Calculated properties

dititanium nitride (space group Pnnm, No. 58), on the lattice of Zr2N by vdW-DF-cx => N(E) within ~0.2 eV of E_F 0.666 states/eV per atom
NaScF4 (space group P4/mmm, No. 123) by DD-PBE0 => computed direct band gap 11.17 eV
Ca2BaAs2 (space group P-3m1, No. 164) by HSE06 => cell volume per atom 33 Å3/atom
PbGaIO6 (space group P312, No. 149), +0.5% biaxial strain in the (0001) plane by evGW0@r2SCAN => computed band gap 4.3 eV
Ge3Si2C3 (space group Fmm2) by HISS => computed band gap 1.2 eV
Sn5Mg (space group P-62m, No. 189) by r²SCAN => N(E) within ~0.2 eV of E_F 0.476 states/eV per atom
Pd2PtHf (space group P4/mmm, No. 123) by SevenNet-0 (machine-learned potential) => bulk modulus B_0 202 GPa
wurtzite zinc telluride, +3.6% shear strain between [11-20] and [0001] by HSE06 => computed direct band gap 2.217 eV [lab value: ZnTe (P63mc): band gap 2.3 eV (nanostructure, micro-photoluminescence of single nanowires at room temperature)]
zincblende Si0.5Ge0.5 by LDA => cell volume per atom 21 Å3/atom
CdCa2Te3 (space group P-3m1, No. 164) by r²SCAN => cell volume per atom 31 Å3/atom
In2BNP2 (space group Cm, No. 8), -1.5% uniaxial strain along [001] by HSE06 (remark: without LO-TO splitting) => top zone-centre optical mode 949 cm^-1
LiSb3O4Cl2 (space group Amm2, No. 38) by r2SCAN+D4 => average electronic part of the relative permittivity 5.144, long-wavelength index of refraction (isotropic average) 2.268
Al2ZnGeN4 (space group I-42m, No. 121) by RPA@r2SCAN => enthalpy of formation -1.0 eV/atom
Au6PdLi (space group I4/mmm, No. 139) by LDA (remark: doubtful: it includes the strain energy of another functional's geometry) => enthalpy of formation -0.2 eV/atom
Lu2Ba2O5 (space group P4/mmm, No. 123), +3% biaxial strain in the (001) plane by GGA-PBEsol => minimum optical phonon frequency ω_min at the Γ point (imaginary modes negative) -33.57 cm^-1, average electronic part of the relative permittivity 4.441, long-wavelength index of refraction (isotropic average) 2.107, refractive index difference n_e − n_o 0.042
Hf3Se4Te2 (space group C2/m, No. 12) by rVV10 => minimum optical phonon frequency ω_min at the Γ point (imaginary modes negative) 48.06 cm^-1
Cd4SSeTe2 (space group P-42m) by HSE06 => computed direct band gap 1.331 eV
Ag2BaAs4 (space group Fddd, No. 70) by MS1 (remark: doubtful: it includes the strain energy of another functional's geometry) => enthalpy of formation -0.3 eV/atom
WV4Ti (space group F-43m, No. 216), -1% biaxial strain in the (001) plane by SevenNet-l3i5 (machine-learned potential) => energy difference ΔE with respect to the unstrained lattice 1.896 meV per atom, average of the two in-plane principal stresses (tension taken as positive) -2.100 GPa
Ga4In2NP4As (space group P1, No. 1), +1% biaxial strain in the (100) plane, other dimensions held by GGA-PBEsol (remark: without LO-TO splitting) => top zone-centre optical mode 520 cm^-1
rubidium hexabromostannate (space group I4/m, No. 87) by GGA-PBEsol (remark: without LO-TO splitting) => top zone-centre optical mode 209 cm^-1
HfTe (space group I4_1md, No. 109) by r²SCAN (remark: without LO-TO splitting) => top zone-centre optical mode 181 cm^-1
Al4YSr (space group F-43m, No. 216), +1% biaxial strain in the (110) plane by PET-OMAD-S (machine-learned potential) => cell volume per atom 21 Å3/atom
ordered InSb0.75P0.25 (space group P-43m, No. 215) by mBJ => electron effective mass m* 0.03 mₑ